{"formula": "Na2LiPb", "sg": "P63/mmc", "xc": "r²SCAN", "formation energy [eV/atom]": -0.22}
{"formula": "AgBI₄", "sg": "Cc", "xc": "r²SCAN", "formation energy [eV/atom]": -0.14}
{"formula": "Be₇B₁₁", "sg": "C222", "xc": "PBE", "net magnetic moment [μB/atom]": 0.00}
{"formula": "LaZnGe", "sg": "P6₃/mmc", "xc": "r²SCAN", "density [g/cm³]": 6.62, "energy above competing phases [meV/atom]": 8, "cohesive energy [eV/atom]": 3.89, "states at Fermi level [per eV per atom]": 0.61}
{"formula": "NaBeH3", "sg": "P212121", "case": "start: r²SCAN", "xc": "G0W0@r2SCAN", "least direct gap by G0W0 from r2SCAN [eV]": 8.38, "excess of the least direct gap over the band gap by G0W0 from r2SCAN [eV]": 0.18}
{"formula": "NiCo₂O₃", "sg": "P3̄m1", "xc": "r2SCAN+rVV10", "density [g/cm³]": 6.74, "energy above competing phases [meV/atom]": 83, "cohesive energy [eV/atom]": 5.05}
{"formula": "NdZn₄SbAs₃", "sg": "R3m", "xc": "r²SCAN", "remark": "4f moments left out", "net magnetic moment [μB/atom]": 0.00}
{"formula": "Ca₂YCuS₄", "sg": "C2/m", "xc": "HSE06", "calculated least direct gap [eV]": 2.27}
{"formula": "Cs₄NaAu₅", "sg": "Amm2", "xc": "r²SCAN", "net magnetic moment [μB/atom]": 0.00}
{"formula": "antiperovskite Mn₃InN", "sg": "Pm3̄m", "case": "double counting: fixed, kelvin: 600", "xc": "PBEsol+DMFT at 600 K with a fixed double counting", "magnetic ions' share of the states at the poorer edge of the gap by DMFT, taken as 0 if there is no gap or a wide band sets it [%]": 0.0}
{"formula": "(NO2)VF6", "sg": "Cmmm", "xc": "r2SCAN+rVV10", "volume [Å³/atom]": 11.9}
{"formula": "RbAl₂PS₆", "sg": "I422", "xc": "r²SCAN", "density [g/cm³]": 2.06, "cohesive energy [eV/atom]": 3.95}
{"formula": "K₂NbRhP₂", "sg": "Ibam", "xc": "r2SCAN+rVV10", "volume [Å³/atom]": 22.4}
{"formula": "TlSn₂IrS₆", "sg": "R3̄", "xc": "r2SCAN+rVV10", "net magnetic moment [μB/atom]": 0.00}
{"formula": "EuNi₂Si₂", "sg": "I4/mmm", "xc": "r²SCAN", "formation energy [eV/atom]": -0.69}
{"formula": "Ni₂CrCl₆", "sg": "Pnnm", "xc": "r2SCAN+U+rVV10", "volume [Å³/atom]": 19.9}
{"formula": "Cs₂Na₂HfTe₄", "sg": "C222", "xc": "r²SCAN", "electronic permittivity by r2SCAN": 3.98}
{"formula": "TiHCl₂", "sg": "C2/m", "xc": "r2SCAN+U", "formation energy [eV/atom]": -1.26}
{"formula": "SiPN₃", "sg": "C2/c", "xc": "r²SCAN", "calculated band gap [eV]": 2.31}
{"formula": "CsSnI2Br", "sg": "Pnma", "experimental value": "CsSnI2Br (alloy, Pm-3m): band gap = 1.37 eV (film, optical absorption onset)", "xc": "HSE06", "calculated least direct gap [eV]": 1.06}
{"formula": "WNiIr", "sg": "Imm2", "case": "(001) face, spin-restricted", "xc": "r²SCAN", "surface energy [J/m2]": 3.04}
{"formula": "U2O5", "sg": "R3m", "xc": "r²SCAN", "calculated band gap [eV]": 0.38}
{"formula": "Tl₂Bi₂SnSe₆", "sg": "P3̄1m", "xc": "r²SCAN", "density [g/cm³]": 6.88, "energy above competing phases [meV/atom]": 41, "cohesive energy [eV/atom]": 2.91, "states at Fermi level [per eV per atom]": 0.04}
{"formula": "BaPb₂WO₆", "sg": "P2₁/m", "xc": "r²SCAN", "density [g/cm³]": 6.95, "energy above competing phases [meV/atom]": 87, "cohesive energy [eV/atom]": 5.41}
{"formula": "BaLa2PdO5", "sg": "P4/mbm", "xc": "r²SCAN", "density [g/cm³]": 7.09, "energy above competing phases [meV/atom]": -29, "cohesive energy [eV/atom]": 6.03}
{"formula": "Sr₂Ag₂ZrS₅", "sg": "C2/m", "xc": "r²SCAN", "formation energy [eV/atom]": -1.56}
{"formula": "Hf₂Br₃Cl₃", "sg": "Cm", "xc": "r2SCAN+rVV10", "net magnetic moment [μB/atom]": 0.00}
{"formula": "Ba6Ni2O9", "sg": "R-3", "xc": "r2SCAN+U", "calculated least direct gap [eV]": 2.05}
{"formula": "Na2FeF6", "sg": "P42/mnm", "xc": "r2SCAN+U", "density [g/cm³]": 3.01, "energy above competing phases [meV/atom]": 8}
{"formula": "NaMnCd₃P₃", "sg": "R3m", "xc": "r2SCAN+rVV10", "lead of parallel spins over the best other order [meV per magnetic atom]": -338}
{"formula": "ZrTe", "sg": "P6₃/mmc", "xc": "r²SCAN", "formation energy [eV/atom]": -0.98}
{"formula": "GdB₂C", "sg": "Pmma", "xc": "r²SCAN", "calculated band gap [eV]": 0.00}